Simulation summary

InGa$_{2}$P$_{3}$ (Cmc2$_{1}$, No. 36); HSE06@PBE; calculated minimum direct energy gap 1.796 eV
As$_{2}$Se$_{3}$, two-dimensional crystal, +2.4% uniaxial strain along a shortest lattice vector; LDA; calculated minimum direct energy gap 0.751 eV
SiO$_{2}$ (Ima2, No. 46); HSE06@PBE; calculated minimum direct energy gap 7.694 eV; vs observed: SiO2 (P42/mnm): optical gap 8.75 eV (single crystal, 290 K, optical absorption threshold)
4H-GeC, +1% biaxial strain in the (0001) plane; HSE06; calculated minimum direct energy gap 4.077 eV
Sn5Ge7 (C2), +3% biaxial strain in the (010) plane, other dimensions held; HSE06; calculated minimum direct energy gap 0.320 eV
TiWO$_{5}$ (Pm, No. 6), at 5 GPa; PBEsol; calculated minimum direct energy gap 1.478 eV
zinc-blende GaAs; PBE0; calculated minimum direct energy gap 1.464 eV; vs observed: band gap 1.43 eV (sphalerite, at Γ)
ordered Hf$_{0.5}$Zr$_{0.5}$O$_{2}$ (P$\bar{4}$m2, No. 115), +1.6% biaxial strain in the (110) plane, other dimensions held; r2SCAN; calculated minimum direct energy gap 4.842 eV
LiNbO2 (P63/mmc), -1% biaxial strain in the (11-20) plane; GW (G0W0@PBE); calculated minimum direct energy gap 2.350 eV
AlB3As4 (Imm2); HSE06@PBE; calculated minimum direct energy gap 1.192 eV
ordered Mg$_{0.75}$Zn$_{0.25}$O (Pm$\bar{3}$m, No. 221), at 20 GPa; HSE06@PBE; calculated minimum direct energy gap 6.167 eV
ordered Mg$_{0.25}$Cd$_{0.75}$S$_{0.5}$Se$_{0.5}$ (Amm2, No. 38), +2.4% biaxial strain in the (010) plane; HSE06; calculated minimum direct energy gap 2.000 eV